DFT results

Within PET-OMAD-S (machine-learned potential), MgPbZr2S6 [Pmm2, #25] (-1% biaxial strain in the (100) plane) is found to have an energy relative to the unstrained structure of 1.354 meV per atom and an average of the two in-plane principal stresses (tension taken as positive) of -0.734 GPa.
Fe2Co2PtNi [P4/mmm, #123] was studied in PBE, where its electronic density of states near the Fermi level (within about 0.2 eV) equals 0.888 states/eV per atom, its DOS spin polarization near EF equals -66.60 % and its largest atomic spin magnetic moment equals 2.797 Bohr magnetons.
ordered Hg0.5Zn0.5S0.5Te0.5 [P3m1, #156] was studied in PET-OMAD-S+D3(BJ) (machine-learned potential), where its elastic constant C44 equals 13.67 GPa, its Hill-averaged Poisson ratio equals 0.397, its aggregate compressional wave velocity VP equals 3.115 km s⁻¹, its aggregate shear-wave velocity VS equals 1.290 km s⁻¹ and its Debye temperature (elastic) equals 147.9 K.
As measured, unstrained InSe (gamma (layered), R3m) has a highest zone-centre phonon of 227 cm⁻¹ (Raman). Within PBE+D3, monoclinic InSe (+1.5% uniaxial strain along [010]) (remark: without LO-TO splitting) is found to have an ω_max(Γ) of 211 cm-1.
Within rev-vdW-DF2, 2H-WSe2 [P6_3/mmc, #194] (+2% biaxial strain in the (0001) plane, other dimensions held) is found to have an energy relative to the unstrained structure of 11.42 meV per atom and an average of the two in-plane principal stresses (tension taken as positive) of 4.190 GPa.
Within r2SCAN, LaBiV2O8 [I-4m2] is found to have a hole effective mass (harmonic mean over directions) of 1.579 mₑ.
Ni2Cu3Al5 [P4/mmm, #123] (+1.5% shear strain between [001] and [100]) was studied in PET-OMat-S (machine-learned potential), where its energy relative to the unstrained structure equals 0.830 meV per atom and its stress in shear equals 1.383 GPa.
As2SeTe2 [R3m, #160] was studied in PBE+D4, where its B0 equals 51 GPa.
Pb2SbNbO6 [Pmm2] was studied in rVV10, where its mean atomic volume equals 16.8 Å^3/atom.
Within WC, RuCoPtNi [Pmmm] is found to have an electronic density of states near the Fermi level (within about 0.2 eV) of 1.611 states/eV per atom, a Fermi-surface average of vF of 2.724 10⁵ m/s, a DOS spin polarization near EF of -10.01 % and a largest atomic spin magnetic moment of 1.333 Bohr magnetons.
In experiments on unstrained KNbO3 (Amm2), the volume is 12.94 Å³/atom (diffraction). orthorhombic KNbO3 (+1% biaxial strain in the (100) plane) was studied in PBEsol, where its mean atomic volume equals 13.0 Å^3/atom.
Within SevenNet-l3i5 (machine-learned potential), Cd4ZnSeS4 [Cm] (+2.4% uniaxial strain along [010]) is found to have a mean atomic volume of 25.7 Å^3/atom.
La3FeAl2O9 [P4/mmm, #123] was studied in PBE, where its unit cell dimension a equals 3.816 angstrom, its lattice parameter c equals 11.52 angstrom, its ρ equals 6.637 g/cm³ and its nearest-neighbor distance averaged over all atoms equals 2.062 angstrom.
Within PET-MAD-S 1.6 (machine-learned potential), NaAgF2 [P3m1] (remark: without LO-TO splitting) is found to have an ω_max(Γ) of 379 cm-1.
In the lab, Ni3Ta (I4/mmm) shows a volume of 12.26 Å³/atom (diffraction). D022 Ni3Ta [I4/mmm, #139] was studied in PET-OMat-S (machine-learned potential), where its mean atomic volume equals 12.3 Å^3/atom.
Within PBE, ordered YSc0.5In0.5N2 [R3m, #160] is found to have a unit cell dimension a of 3.387 angstrom, a lattice parameter c of 32.60 angstrom, a ρ of 6.054 g/cm³, a nearest-neighbor distance averaged over all atoms of 2.359 angstrom, a minimum first-shell coordination distance d_min of Sc of 2.288 angstrom and a longest center-to-vertex distance in the Sc coordination polyhedron of 2.354 angstrom.
Within PBE+D3(BJ), HfVSe4 [C2/m] is found to have a net magnetization of 0.19 μB per atom.
ThPd4Al8 [I4/mmm, #139] was studied in PBEsol (remark: without LO-TO splitting), where its ω_max(Γ) equals 397 cm-1.
Within PBEsol, VN [I4/mmm] (on the lattice of CrN) is found to have a net magnetization of 0.00 μB per atom.
cubic TiS2 [Fd-3m] was studied in PET-MAD-S 1.6 (machine-learned potential), where its GH equals 33.21 GPa, its Hill-averaged Young's modulus equals 82.16 GPa, its elastic constant C11 equals 85.20 GPa, its elastic constant C12 equals 35.46 GPa, its elastic constant C44 equals 40.31 GPa and its Hill-averaged Poisson ratio equals 0.237.
Within LDA, sellaite (MgF2) (+1% biaxial strain in the (001) plane) is found to have an energy relative to the unstrained structure of 1.309 meV per atom and an average of the two in-plane principal stresses (tension taken as positive) of 1.933 GPa.
Measurements on unstrained GeSe (Pnma) find a volume of 22.91 Å³/atom (diffraction). α-GeSe (-3% biaxial strain in the (100) plane) was studied in rev-vdW-DF2, where its mean atomic volume equals 22.4 Å^3/atom.
In experiments on SnO (P4/nmm), the density is 6.45 g/cm³ (given as specific gravity) and a = 3.796 Å (litharge type (B10)). Within rev-vdW-DF2, alpha-SnO [P4/nmm] (started as P4/nmm) is found to have a ρ of 6.243 g/cm³, a nearest-neighbor distance averaged over all atoms of 2.246 angstrom, a unit cell dimension a of 3.846 angstrom, a lattice parameter c of 4.845 angstrom and a shortest interatomic distance involving Sn of 2.246 angstrom.
ordered W0.5Mo0.5O3 [Amm2, #38] (+2% biaxial strain in the (001) plane, other dimensions held) was studied in revPBE, where its theoretical VBM–CBM gap equals 1.28 eV.